First-principles data

Q: What does PBEsol give for Ni6Ti4ScMg in I4/mmm (uniaxially strained by -2.4% along [110], zero transverse strain)?
A: The electronic density of states near the Fermi level (within about 0.4 eV) is 1.044 states/eV per atom, the energy relative to the unstrained structure is 5.025 meV per atom and the uniaxial normal stress (compression negative) is -4.284 GPa.

Q: What does PBEsol give for GaNb4S8 in F-43m?
A: The electronic density of states near the Fermi level (within about 0.4 eV) is 0.490 states/eV per atom.

Q: What does PET-OMat-S (machine-learned potential) give for Ga2Au2Co in P3m1?
A: The bulk modulus B is 104 GPa.

Q: What does HSE06 give for YAlCO in R-3m (remark: doubtful: it includes the strain energy of another functional's geometry)?
A: The ΔHf is -1.81 eV per atom.

Q: What does r²SCAN give for SrIr2O6 in P-31m (+2.25% uniaxial strain along [0001], other dimensions held)?
A: The electronic density of states near the Fermi level (within about 0.2 eV) is 0.563 states/eV per atom, the electron spin polarization in an energy window around EF is 44.26 %, the maximum spin magnetic moment on a single atom is 0.602 Bohr magnetons, the energy relative to the unstrained structure is 1.691 meV per atom and the uniaxial normal stress (compression negative) is 1.997 GPa.

Task: estimate the r2SCAN+D3(BJ)-ATM result for Ge13SiC2 in Cm (-3% uniaxial strain parallel to [001]).
Answer: calculated energy gap 0.00 eV

Q: What does HSE06 give for PdCaO3 in P63mc?
A: The ρ_calc is 4.721 g/cm³, the mean NN distance is 2.030 angstrom, the a is 5.466 angstrom, the c-axis length is 5.288 angstrom and the mean distance between the palladium site and the 6 closest atoms is 1.981 angstrom.

Task: estimate the MACE-MPA-0 (machine-learned potential) result for Ti5Co6Ni in Immm.
Answer: Hill shear modulus 61.66 GPa, polycrystalline Young's modulus (Hill) 165.0 GPa, ν_VRH 0.338, longitudinal sound velocity vl (polycrystalline) 5.955 km s⁻¹, polycrystalline transverse sound velocity 2.944 km s⁻¹ and Debye temperature from elastic constants 422.0 K

Task: estimate the PET-MAD-S 1.6 (machine-learned potential) result for Cu2GaBSe4 in Ama2.
Answer: lowest optical phonon frequency at Γ (imaginary shown as negative) 50.24 cm-1

Q: What does GFN1-xTB (tight binding) give for titanium diselenide (TiSe2) in P63/mmc (remark: doubtful: it relaxed to a cell whose proportions differ from the given one's by over 8%)?
A: The volume is 19.4 A^3/atom.
Measurements on TiSe2 (P-3m1) find a volume of 21.80 Å³/atom (diffraction).

Task: estimate the r²SCAN result for Sn8AuPdLa4 in Cm.
Answer: volume 27.7 A^3/atom

Task: estimate the PBEsol result for Nb2Lu2SiO9 in C2/m.
Answer: d_avg (Lu site to first-shell neighbours) 2.373 angstrom